When BiAs₇S₁₂ (Pm) (ε_biax = -0.8% in the (010) plane) is calculated with B3PW91, the calculated Eg (direct) is 2.093 eV.
We ran Hartree-Fock on CuGa₄AlTe₈ (P4̄2m) (uniaxial strain ε = +3% along [001]) and found that its calculated Eg (direct) is 6.258 eV.
When C₂₂H₁₂S₄ (P1̄) is calculated with HSE06+D3(BJ) (remark: doubtful: the cell isn't fully relaxed), the calculated Eg (direct) is 2.372 eV.
When RbAuF₆ (R3̄) (ε_biax = +1% in the (0001) plane) is calculated with rSCAN, the calculated Eg (direct) is 2.857 eV.
When potassium aluminate (KAlO₂) (Pbca) (ε_biax = -0.8% in the (001) plane) is calculated with DFT-LDA, the calculated Eg (direct) is 4.462 eV.
When BaOsGeO₆ (P312) (shear strain of +1.2% between the [11̄00] and [112̄0] directions) is calculated with SCAN0, the calculated Eg (direct) is 2.682 eV.
We ran r2SCAN meta-GGA on hafnium germanate (HfGeO₄) (I4₁/a) (ε_biax = +1.2% in the (110) plane) and found that its calculated Eg (direct) is 4.977 eV.
When BTe₃O₃F₁₅ (P6₃/m) ((0001) biaxial strain, ε∥ = +3%, ε⊥ = 0) is calculated with TPSSh, the calculated Eg (direct) is 5.793 eV.
We ran HSEsol on germanium carbide (GeC) (P6₃/mmc) (uniaxial strain ε = -2.4% along [0001]) and found that its calculated Eg (direct) is 0.974 eV.
We ran GGA-PBEsol on Cu2GaAlS4 (I-4) and found that its calculated Eg (direct) is 1.262 eV.
When YZnAsO (P4/nmm) is calculated with HSE06 hybrid DFT, the calculated Eg (direct) is 1.851 eV and the directional harmonic mean hole mass ⟨1/mh*⟩⁻¹ is 0.354 m_0. Experiment gives YZnAsO (P4/nmm) a band gap of 1.9 eV (optical).
When tritin tetroxide (Sn₃O₄) (P2₁/c) (ε_biax = -1.5% in the (100) plane) is calculated with SG4, the calculated Eg (direct) is 1.941 eV.
We ran MS0 on AlGaPbBr₆ (R3) and found that its calculated Eg (direct) is 3.271 eV.
We ran r²SCAN-L on cubic antiperovskite Ca₃GeO (Pm3̄m) (pressurized to 3 GPa) and found that its calculated Eg (direct) is 0.167 eV. Measurements on Ca3GeO (Imma) find an optical gap of 0.8 eV (from a Tauc plot for a direct gap, at room temperature, by diffuse reflectance, on a pressed powder).
We ran HSE06 hybrid DFT on BaSc4O7 (Pmmn) and found that its calculated Eg (direct) is 5.822 eV and its 50th-percentile optical transition energy is 9.622 eV.
When C₇H₈As₂O₂ (Cc) is calculated with HSE06+D3, the calculated Eg (direct) is 1.575 eV.
We ran HSEsol on TiBr₂I₂ (Cmmm) and found that its calculated Eg (direct) is 1.097 eV.
We ran HSE06 hybrid DFT on Au₂Al₂SeTe₃ (C2) and found that its calculated Eg (direct) is 1.150 eV.
When Cd₃SnSe₄ (I4̄2m) is calculated with HSE06 hybrid DFT, the calculated Eg (direct) is 2.165 eV.
We ran r²SCAN+D3(BJ) on mercurous sulfate (Hg₂SO₄) (P2/c) and found that its calculated Eg (direct) is 3.099 eV.
We ran HSE06+D3 on LiTlO (Pmmn) and found that its calculated Eg (direct) is 1.677 eV.
When C₆H₁₆O₁₄ (P1̄) (ε_biax = -1% in the (001) plane) is calculated with HSE06+D3(BJ), the calculated Eg (direct) is 7.049 eV and the directional harmonic mean hole mass ⟨1/mh*⟩⁻¹ is 1.698 m_0.
We ran DD-RSH-CAM on ZnO (I4/m) and found that its calculated Eg (direct) is 4.257 eV. Experimentally, ZnO (P63mc) has a band gap of 3.2 eV (bulk).
We ran DFT-LDA on C₁₆H₆S₆ (C2/c) (pressurized to 6 GPa) and found that its calculated Eg (direct) is 1.458 eV.